First-principles data

Nb₄Mn₃Fe in Pmmm, no. 47, +1.6% biaxial (010) strain at constant perpendicular cell length by r2SCAN → total magnetic moment per atom 0.15 Bohr magnetons per atom
BaIrGeO₆ in P312, no. 149 by PBEsol (remark: doubtful) → E_f -1.63 eV/atom
CsMgP in P4/nmm, no. 129 by PBEsol → arithmetic mean of the Voigt and Reuss shear moduli 18.55 GPa, isotropic Young's modulus in the Voigt–Reuss–Hill (VRH) scheme 43.78 GPa, second-order elastic constant C11 66.69 GPa, second-order elastic constant C12 8.34 GPa, second-order elastic constant C13 13.52 GPa
LaTaO₄ (lanthanum orthotantalate) in I4₁/a, no. 88, pressure: 15 GPa by PET-OMat-S (machine-learned potential) → volume per atom 12.8 Å^3/atom [observed: LaTaO4 (Cmc21) at ambient pressure: volume 13.70 Å³/atom (diffraction)]
TiNb₆In in Amm2, no. 38, pressure: 4.5 GPa by r2SCAN → volume per atom 17.8 Å^3/atom
Re₃Si in Fm3̄m, no. 225 by r2SCAN → second-order elastic constant C44 68.93 GPa, νH 0.411, polycrystalline longitudinal sound velocity 4.930 km/s, isotropic aggregate VS 1.915 km/s, Debye characteristic temperature from elastic data 268.0 K
Ta₂TiSiC₄ in P3m1, no. 156, P3m1-type order, 20% pairs of dissimilar atoms by v2-sregTM → DOS near EF (about ±0.4 eV) 0.282 states/eV per atom
Fe5Ni3 in Cmmm by MACE-MPA-0 (machine-learned potential) → E_f 0.00 eV/atom
Mo2CoGe in F-43m, on the lattice of Fe2CoGe by PBEsol → total magnetic moment per atom 0.09 Bohr magnetons per atom
CrNi₆Sn in P4/mmm, no. 123 by MS0 (remark: doubtful) → E_f -0.07 eV/atom
SrTl₂MoWO₈ in R3m, no. 160 by HSE06 → computed band gap 4.91 eV
Ga4Si3GeO14 in R-3m by MACE-MPA-0 (machine-learned potential) → second-order elastic constant C44 137.0 GPa, νH 0.279, polycrystalline longitudinal sound velocity 8.316 km/s, isotropic aggregate VS 4.602 km/s, Debye characteristic temperature from elastic data 725.5 K
Ca₂TiO₃F₂ in P4/nmm, no. 129 by PBEsol → average electron effective mass 0.82 m₀
Y₈Au in P6̄2m, no. 189 by r2SCAN → DOS near EF (about ±0.2 eV) 1.019 states/eV per atom
Sn7Si2C3 in P3m1 by r2SCAN → computed band gap 0.00 eV
C₅H₆N₂O₅ in P1̄, no. 2 by DD-RSH-CAM → computed Eg^dir 5.482 eV
Ga₂Al₂NAs₃ in P4̄m2, no. 115 by HSE06 → energy at which optical absorption first reaches 10 per micrometre 2.254 eV, reflectance at 589 nm 29.96 %, real part of the complex refractive index at 589 nm 3.379, extinction coefficient at 589 nm 0.347, real part of the complex refractive index at 193 nm 2.010, extinction coefficient at 193 nm 2.954
Pb₃GeSe₄ in I4/mmm, no. 139 by PBEsol (remark: without LO-TO splitting) → highest-frequency Γ mode without LO–TO splitting 145 1/cm
Ba₂CoF₆ in I4/mmm, no. 139 by TASK → total magnetic moment per atom 0.33 Bohr magnetons per atom
GePb8C3 in P3m1, -0.5% biaxial strain in the (0001) plane by r2SCAN+rVV10 → strain perpendicular to the (0001) plane 0.156 %
Ca₂Pt₂Hg in Immm, no. 71 by r2SCAN+SOC → volume per atom 22.1 Å^3/atom
BaC₂ (barium dicarbide) in C2/m, no. 12 by MN12-L → computed Eg^dir 2.500 eV
CoC₄N₂H₄I₂ in Cmmm, no. 65 by rVV10 → DOS near EF (about ±0.4 eV) 0.142 states/eV per atom, spin polarisation of the electronic states near the Fermi level 72.91 %, maximum local spin moment 0.839 Bohr magnetons
TiVMo₂O₆ in R3, no. 146 by r2SCAN-L (remark: doubtful: the run may have ended in a false, metastable or unconverged electronic or spin state) → total magnetic moment per atom 0.30 Bohr magnetons per atom